Q: What does r2SCAN+U give for monoclinic Mn2FeO4 (space group C2/m)?
A: The cell volume per atom is 11.0 Å3/atom.

Q: What does r2SCAN give for CaCeO2Te (space group I4mm)?
A: The cell volume per atom is 19.9 Å3/atom.

Task: estimate the r2SCAN+rVV10 result for TlGdS2 (space group P63/mmc).
Answer: cell volume per atom 26.3 Å3/atom

Task: estimate the r2SCAN result for Sc5Ir2 (space group C2/c).
Answer: cell volume per atom 21.2 Å3/atom

Task: estimate the r2SCAN result for orthorhombic Au2ZnIn (space group Pmmn).
Answer: cell volume per atom 19.8 Å3/atom

Q: What does r2SCAN give for tetragonal FeNiSn4 (space group P4/mcc)?
A: The cell volume per atom is 19.0 Å3/atom.

Task: estimate the r2SCAN result for orthorhombic YZrGa4 (space group Immm).
Answer: cell volume per atom 19.1 Å3/atom

Q: What does r2SCAN+U give for monoclinic Na3Y2MoO6 (space group C2/m)?
A: The cell volume per atom is 13.1 Å3/atom.

Task: estimate the r2SCAN+rVV10 result for monoclinic RbGa3Br8 (space group C2/m).
Answer: cell volume per atom 35.1 Å3/atom

Q: What does r2SCAN give for YbIrGe (space group Pnma)?
A: The cell volume per atom is 18.4 Å3/atom.
In experiments on it, the volume is 17.85 Å³/atom (diffraction).

Q: What does r2SCAN+U+rVV10 give for trigonal NiHfBr6 (space group P-31c)?
A: The cell volume per atom is 28.4 Å3/atom.

Task: estimate the r2SCAN+rVV10 result for rhombohedral Rb4Pu3SbTe8 (space group R-3m).
Answer: cell volume per atom 38.2 Å3/atom

Task: estimate the r2SCAN+rVV10 result for monoclinic Li2ThTe3 (space group C2/m).
Answer: cell volume per atom 29.3 Å3/atom

Q: What does r2SCAN give for tetragonal Li2ZnSn2 (space group I4_1/amd)?
A: The cell volume per atom is 20.3 Å3/atom.

Q: What does r2SCAN give for Hg5InI (space group Imm2)?
A: The cell volume per atom is 31.6 Å3/atom.

Q: What does r2SCAN+U+rVV10 give for monoclinic MnBr4 (space group P2/c)?
A: The cell volume per atom is 27.2 Å3/atom.